According to AM05, trigonal Lu2YSc3O9 in P3m1, #156 (+1.5% biaxial strain parallel to (0001)) has a mean electron mass of 1.47 m_e.
At the DFT-PBEsol level, TaNO in C2/m (-1.6% uniaxial strain along [100]) shows an energy relative to the unstrained cell of 2.886 meV/atom and a uniaxial stress, positive in tension of -4.168 GPa.
At the PBE+U level, Rb2V4O9 in P42/m shows a volume of 17 Å³/atom.
According to DFT-HSE06, trigonal Al3B3N5P in P3m1, #156 (at p = 2 GPa) has a calculated band gap of 0.0 eV.
At the DFT-PBE level, rhombohedral CoNiO2 in R-3m, #166 (-1.2% biaxial strain parallel to (11-20)) shows a lattice constant a of 2.898 Å, a lattice constant c of 14.96 Å, a density of 6.755 g/cm³, a mean distance to the nearest neighbour of 2.075 Å, a shortest distance from Co to its first shell of neighbours of 2.081 Å and a longest distance from Co to its first shell of neighbours of 2.125 Å.
At the PBE+U level, orthorhombic Na4TlMnO4 in Pmn21, #31 shows a largest spin moment on one atom of 3.800 μB.
At the DFT-PBEsol level, tetragonal strontium zirconate (SrZrO3) in P4mm, #99 (remark: without LO-TO splitting) shows a top optical phonon of 565 cm-1.
At the DFT-r2SCAN level, tetragonal BaCaHfZrO6 in I-4, #82 shows a calculated band gap of 4.4 eV.
At the AM05 level, orthorhombic LaMnSi2 in Cmcm, #63 (-2% biaxial strain parallel to (100)) shows a net moment of 0.4 μB/atom. In experiments on unstrained LaMnSi2 (Cmcm), the saturation moment per atom is 0.45 μB (powder, 4.2 K, magnetisation extrapolated to infinite field).
According to DFT (LDA), Ge8Si7C in Cm (at 4 GPa) has a volume of 19 Å³/atom.
According to DFT-PBE, beta′-AgZn (+1.5% uniaxial strain parallel to [110]) (remark: doubtful: the k-mesh, or the interpolation on it, may be too coarse) has an energy relative to the unstrained cell of -1.666 meV/atom and a uniaxial stress, positive in tension of -0.105 GPa.
According to DFT-r2SCAN, hexagonal zinc telluride (ZnTe) in P6422, #181 (+2.25% biaxial strain parallel to (0001)) has a calculated band gap of 0.6 eV. In the lab, unstrained ZnTe (cubic, F-43m) shows a band gap of 2.28 eV (300 K, direct).
According to DFT-r2SCAN, monoclinic CoNi3GeSi3 in Pm, #6 has a volume of 12 Å³/atom.
According to DFT-PBE, CaCu5-type lanthanum pentanickel has a density of states within about 0.2 eV of the Fermi level of 0.964 states/eV per atom, a spin polarisation near the Fermi level of -29.28 % and a largest spin moment on one atom of 0.326 μB.
At the DFT-r2SCAN level, rhombohedral LaLu2SbO6 in R32, #155 shows a mean electron mass of 0.58 m_e.
At the DFT-PBEsol level, hexagonal HfZrWC in P-6m2, #187 shows a volume of 16 Å³/atom.